{"formula": "CdSe2O5", "sg": "#15", "xc": "GGA-PBEsol", "volume per atom [Å³ per atom]": 15.0, "experimental value": "volume 14.89 Å³/atom (298 K, diffraction)"}